Simulation summary

Task: estimate the DFT (PBEsol) result for ZrSiO$_{4}$ [I4$_{1}$/a] (lattice parameters set to ZrGeO$_{4}$ values) (remark: doubtful).
Answer: reciprocal of the direction-averaged inverse hole effective mass 1.536 m_0

Task: estimate the DFT (r2SCAN) result for defect chalcopyrite ZnGa2S4 [I-4] (+2% biaxial strain in the (001) plane).
Answer: a-axis length 5.413 Å, lattice constant c 10.18 Å, density 3.708 g cm⁻³, mean nearest-neighbour distance 2.296 Å, shortest center-to-vertex distance in the Ga coordination polyhedron 2.284 Å and largest Ga–ligand distance in the first coordination shell 2.296 Å
In experiments on unstrained ZnGa2S4 (I-4), the density is 3.7 g/cm³. In experiments on unstrained ZnGa2S4 (defect chalcopyrite, I-4), a = 5.274, c = 10.44 Å (298 K, structure assignment uncertain).

Q: What does Tersoff (force field) give for SiGe [P-3m1] (uniaxial [0001] strain of -4.5%) (remark: without LO-TO splitting)?
A: The highest-frequency Γ mode without LO–TO splitting is 541 1/cm.
In experiments on Si0.5Ge0.5 (diamond-type random alloy, Fd-3m), the highest zone-centre phonon is 490 cm⁻¹ (film, 300 K, Raman scattering).

Q: What does DFT (PBEsol) give for Sn4Ge4SeTe7 [Cm]?
A: The formation energy per atom is -0.19 eV/atom.

Q: What does SevenNet-l3i5 (machine-learned potential) give for tetragonal BaTiO$_{3}$ [P4mm] (uniaxial [110] strain of +2.4%)?
A: The volume is 13.5 Å³ per atom.
Experiment gives unstrained BaTiO3 (P4mm) a volume of 12.85 Å³/atom (diffraction).

Task: estimate the DFT (LDA) result for TaP [P-6m2] (under biaxial strain of -1.2% in the (0001) plane).
Answer: volume 14.9 Å³ per atom

Q: What does SevenNet-l3i5 (machine-learned potential) give for WMo$_{2}$ [Fmmm] (under biaxial strain of +1.5% in the (001) plane)?
A: The strain energy is 5.337 meV per atom and the half-trace of the in-plane stress tensor (compression negative) is 3.495 GPa.

Task: estimate the PBE+U result for Ag$_{2}$NiF$_{5}$ [C2/c].
Answer: highest spin magnetic moment among all atomic sites 1.830 μ_B

Task: estimate the DFT (LDA) result for W$_{3}$Zr$_{2}$Si$_{4}$ [C2/m].
Answer: N(E) within ~0.2 eV of E$_{F}$ 0.567 states/eV per atom

Q: What does DFT (LDA) give for GeBi$_{2}$Sb$_{2}$Te$_{7}$ [P3m1] (under biaxial strain of +1.5% in the (0001) plane)?
A: The volume is 30.7 Å³ per atom.

Task: estimate the DFT (PBEsol) result for Hf$_{5}$Zr$_{3}$N$_{8}$ [Cm].
Answer: a-axis length 10.59 Å, lattice parameter b 3.192 Å, lattice constant c 11.06 Å, density 11.53 g cm⁻³, mean nearest-neighbour distance 2.239 Å and lattice parameter β (conventional cell) 100.1 degrees

Q: What does PBE+U give for KNa$_{4}$CoO$_{4}$ [Pmn2$_{1}$]?
A: The formation energy per atom is -1.52 eV/atom.

Q: What does DFT (r2SCAN) give for Au [Im-3m]?
A: The N(E) within ~0.2 eV of E$_{F}$ is 0.270 states/eV per atom and the average Fermi velocity is 14.74 10⁵ m/s.

Q: What does DFT (LDA) give for AgGaO2 [P3m1]?
A: The average Fermi velocity is 1.273 10⁵ m/s.

Q: What does PET-MAD-S 1.6 (machine-learned potential) give for W$_{3}$MoO$_{12}$ [Amm2] (under uniaxial strain of -3% in the [100] direction, other dimensions fixed)?
A: The strain energy is 11.91 meV per atom and the tension-positive uniaxial stress is -9.327 GPa.

Q: What does DFT (LDA) give for In6P5As [C222]?
A: The volume is 25.3 Å³ per atom.